Simulation summary

Compound, Space group, Case, experiment, Functional, Remark, Result
Ta5C2N3, No. 187, "neutral Ta vacancy defect (next to 3 C and 3 N), 40-site supercell", -, DFT (PBEsol), -, "near-Fermi-level density of states (DOS, window half-width ≈ 0.4 eV) 0.397 states/eV per atom"
NiAg4Al5, Pm, "In substituting for Al (site 1 of 5), 1 in 20", -, DFT-LDA, -, "near-Fermi-level density of states (DOS, window half-width ≈ 0.4 eV) 0.288 states/eV per atom"
zirconium molybdenum tungsten nitride Zr6MoWN12, No. 8, -, -, DFT (PBEsol), doubtful, hole effective mass (harmonic mean over directions) 1.700 m_e
MnAuAg, I4mm, "(110) surface, 9.4 Å film", -, HSEsol, -, computed band gap 0.0 eV
Cs2AgAuCl6, I4/mmm, -, volume 29.98 Å³/atom (diffraction), r2SCAN meta-GGA, -, volume 30 Å³ per atom
Y4RuIr2, R-3m, "neutral Y-on-Ru antisite, 28-atom cell, from the pure elements", -, vdW-DF, doubtful: it includes the strain energy of another functional's geometry, energy of formation 2.6 eV
vanadium nickel germanide VNiGe, No. 11, "(0 0 1) surface plane, film 6.7 angstroms in thickness", -, r2SCAN meta-GGA, -, γ_surf 1.4 J m-2
Cu-Zn compound CuZn15, No. 187, "Sn atom occupying a Zn lattice site (site 1 of 5), 1 in every 45 substituted", -, HSE06 hybrid DFT, -, "near-Fermi-level density of states (DOS, window half-width ≈ 0.4 eV) 0.172 states/eV per atom"
Zr3HfSTe7, No. 156, "Ti atom occupying a Hf lattice site, 1 in every 4 substituted", -, r2SCAN+D3(BJ)-ATM, -, substitutional energy 0.6 eV
La-Sc compound La4Sc, -, "slab cut parallel to the (110) plane, roughly 8 Å in thickness, corresponding to a {100} face of the cubic parent", -, rev-vdW-DF2, -, workfunction 3.1 eV
lanthanum hafnium niobium nitride LaHfNbN3, No. 11, "(1 0 0) surface plane, film 5.6 angstroms in thickness", -, r2SCAN meta-GGA, -, γ_surf 2.0 J m-2
tantalum telluride Ta5Te2, -, "Nb atom occupying a Ta lattice site (next to 13 Ta and 1 Te) in a sheet, 1 in every 20 substituted", -, r2SCAN+SOC, -, "near-Fermi-level density of states (DOS, window half-width ≈ 0.4 eV) 0.645 states/eV per atom"
NdO2 (neodymium dioxide), No. 12, "(0 1 0) surface plane, film 8.0 angstroms in thickness", -, DFT (PBEsol), -, ionization potential (IP) 2.9 eV
cubic STO, -, "Zr atom occupying a Sr lattice site, 1 in every 8 substituted", -, r2SCAN meta-GGA, "doubtful: the moment doesn't fit the electron count, so bands are partly filled on this k-mesh", total magnetization of the cell 0.667 μB; maximum site-projected spin moment 0.390 μB
yttrium scandium aluminum nitride Y2ScAlN4, No. 12, "(0 1 0) surface plane, film 8.1 angstroms in thickness", -, DFT (PBEsol), -, computed band gap 0.6 eV
lanthanum gallium oxide La3GaO, No. 12, "neutral O vacancy defect, 30-site supercell", -, r2SCAN+D3(BJ)-ATM, -, "near-Fermi-level density of states (DOS, window half-width ≈ 0.4 eV) 0.897 states/eV per atom"